formula  symmetry  system  functional  remark  result  experiment
ordered Ta0.5Nb0.5Mo2P3  Cm  -  PBEsol  -  mean atomic volume 14.6 Å^3/atom  -
C2 Si1 W1  P63mc  -  r2SCAN+rVV10+SOC  -  calculated energy gap 0.00 eV  -
W2MoS3Se3  -  sheet, +3% biaxial strain in its plane  PBE  doubtful  E_vac − E_CBM 4.18 eV  -
Br2 Mg1  P63/mmc  -  PBEsol  -  G_Hill 7.75 GPa; Young's modulus (Voigt–Reuss–Hill average) 21.41 GPa; elastic constant C11 32.16 GPa; elastic constant C12 30.42 GPa; elastic constant C13 12.02 GPa  -
Al1 B5 N3 P3  P3m1  -  r2SCAN  -  DOS within ~0.4 eV of E_F 0.100 states/eV per atom  -
ordered Ca0.5Ba0.5SnO3  P4/mmm  -  SevenNet-l3i5+D3(BJ) (machine-learned potential)  -  frequency of the lowest Γ-point optical mode (negative values denote imaginary frequencies) -122.1 cm^-1  -
SrTiO3  R3m  -  r2SCAN0  -  calculated energy gap 4.60 eV  SrTiO3 (Pm-3m): band gap = 3.24 eV (powder, diffuse reflectance)
Co1 Pd1  R-3m  (0001) biaxial strain, ε = -1.5%  MEAM (force field)  not the ground state  mean atomic volume 12.9 Å^3/atom  -
Co1 Li6 O4  P42/nmc  -  PBEsol+U  -  calculated energy gap 2.39 eV  -
ordered ZnGe0.5Si0.5N2  Pc  (100) biaxial strain, ε = +1%  PBE  -  electron band mass 0.24 m_0  -
Au2 Mn1 S4 Sn1  I-42m  -  PBEsol  -  density ρ 6.460 g/cm3; mean nearest-neighbour (NN) spacing 2.391 Å; a 5.617 Å; c 11.34 Å; mean bond length between the Au site and its 4 nearest neighbours 2.469 Å  -
Ba2 Cu1 O6 W1  P4/mmm  P4/mmm atomic arrangement with 33% mixed pairs  PBEsol  -  mean atomic volume 13.8 Å^3/atom  Ba2 Cu1 O6 W1 (I4/m): volume = 13.37 Å³/atom (diffraction)
Fe2 Pd1 Ru1  P4/mmm  (001) biaxial strain, ε = -2.4%  vdW-DF-cx  doubtful  total magnetic moment per atom 0.00 μB per atom  -
Heusler TiFe2Sn  -  (001) biaxial strain, ε = -1%  PW91  doubtful  DOS within ~0.2 eV of E_F 0.116 states/eV per atom  -
Mg1 N2 Si1  R3m  (0001) biaxial strain, ε = -1.5%  AM05  doubtful  electron band mass 0.27 m_0  -
Bi1 Br2 F2 Na1  P4mm  -  PBEsol  -  mean atomic volume 19.3 Å^3/atom  -